{"formula": "CoPt3", "sg": "Pm-3m", "case": "-1% uniaxial strain along [001]", "xc": "PBEsol+DMFT", "calculated bandgap [eV]": 0.0}
{"formula": "tetragonal Ti₂LaB₂", "sg": "I4/mmm, No. 139", "xc": "OFR2", "DOS near E_F (about ±0.2 eV) [states/eV per atom]": 0.718}
{"formula": "orthorhombic C₅H₃I₂N", "sg": "Fmm2, No. 42", "case": "pressure: 1 GPa", "xc": "r²SCAN+D3(BJ)", "hole effective mass m_h* harmonically averaged over directions [m_0]": 0.885}
{"formula": "MgCd6ZnS8", "sg": "P-42m", "case": "at 4 GPa", "xc": "evGW0@r²SCAN", "calculated bandgap [eV]": 2.8}
{"formula": "rhombohedral CdSrSSe", "sg": "R3m, No. 160", "xc": "r²SCAN", "remark": "without LO-TO splitting", "highest phonon wavenumber at q = 0 (without LO–TO splitting) [1/cm]": 223}
{"formula": "hexagonal TiC", "sg": "P6₃/mmc, No. 194", "case": "pressure: 2 GPa", "xc": "rMS-RPBEl", "cell volume per atom [Å3/atom]": 11, "measured": "TiC (Fm-3m) at ambient pressure: volume = 10.13 Å³/atom (diffraction)"}
{"formula": "GaInAl2N4", "sg": "C2/m", "case": "-0.75% uniaxial strain along [001]", "xc": "GGA-PBEsol", "E(ε) − E(0) [meV per atom]": 0.653, "uniaxial stress (tension positive) [GPa]": -2.785}
{"formula": "hydrophilite (CaCl₂)", "xc": "GGA-PBEsol", "lowest optical-branch frequency at the BZ center (negative for an imaginary mode) [1/cm]": 44.47, "one-third of the trace of the high-frequency dielectric tensor": 2.886, "directionally averaged long-wavelength refractive index": 1.699, "measured": "refractive index = 1.605 (hydrophilite, at 589 nm)"}